First-principles data

Task: estimate the DFT-PBEsol result for AlGaV2Se8 (C2).
Answer: cell volume per atom 25 Å3/atom

Task: estimate the DFT (LDA) result for a 2D form of PbGeO2 (#7) (thickness 1 layer).
Answer: calculated Eg (direct) 2.849 eV

Q: What does DFT-r2SCAN give for neutral interstitial silicon (Si_i) in SnSi5C4Ge2 (#1) (supercell of 24 atoms)?
A: The density of electronic states g(E) within roughly 0.4 eV on either side of the Fermi level is 0.110 states/eV per atom.

Task: estimate the DFT-r2SCAN result for the (100) surface of C54 TiSi2 (Fddd) (7.2 Å film).
Answer: density of electronic states g(E) within roughly 0.2 eV on either side of the Fermi level 0.572 states/eV per atom

Task: estimate the DFT-PBE result for an Ag3Pd(111) slab (#221) (d_slab = 9.4 Å).
Answer: average nearest-neighbor distance 2.844 angstrom, slab thickness between the outermost nuclei 7.078 angstrom and shortest interatomic distance d_min 2.816 angstrom

Q: What does DFT-PBEsol give for Ge substituting for Al (next to 9 Al and 3 Cu) in CuAl3 (C2/m) (1 in 27)?
A: The density of electronic states g(E) within roughly 0.4 eV on either side of the Fermi level is 0.354 states/eV per atom.

Q: What does SevenNet-l3i5 (machine-learned potential) give for MnP-type IrSi?
A: The cell volume per atom is 14 Å3/atom.
When it is measured, the volume is 13.99 Å³/atom (diffraction).

Task: estimate the PET-OMat-S (machine-learned potential) result for a tungsten dopant on a molybdenum site (W_Mo) in TaMoS4 (#187) (substitution level 1/4) (remark: doubtful: it includes the strain energy of another functional's geometry).
Answer: substitution energy 0.2 eV